{"compound": "ordered In2S0.5Se2.5", "space_group": "C2/m", "method": "optB88-vdW", "density of states within about 0.2 eV of the Fermi level [states/eV per atom]": 0.113}
{"compound": "Ag2HgSiS3Se", "space_group": "Cm", "method": "r2SCAN meta-GGA", "electron effective mass [electron masses]": 0.17}
{"compound": "Pt2AuAl", "space_group": "P4/mmm", "method": "optB88-vdW", "elastic constant C33 [GPa]": 267.2, "elastic constant C44 [GPa]": 93.08, "Poisson's ratio (Hill average)": 0.333, "longitudinal speed of sound in a polycrystal [km/s]": 4.260, "transverse speed of sound in a polycrystal [km/s]": 2.130, "elastic Debye temperature [K]": 283.3}
{"compound": "SO2", "space_group": "P21", "system": "at 6 GPa", "method": "rVV10", "volume [Å³ per atom]": 13.6, "experimental value": "SO2 (Aea2) at ambient pressure: volume 18.45 Å³/atom (143 K, diffraction)"}
{"compound": "Sr3SSe2", "space_group": "P-3m1", "method": "PET-OMAD-S (machine-learned potential)", "volume [Å³ per atom]": 28.7}
{"compound": "TlVTe3", "space_group": "C2221", "method": "TM", "volume [Å³ per atom]": 28.4}
{"compound": "LiFeF4", "space_group": "Cmmm", "system": "+1.6% uniaxial strain along [100], other dimensions held", "method": "r2SCAN+rVV10", "magnetic moment [μB per atom]": 0.00}
{"compound": "ScLiSSe", "space_group": "R3m", "method": "HSE06 hybrid DFT", "volume [Å³ per atom]": 21.2}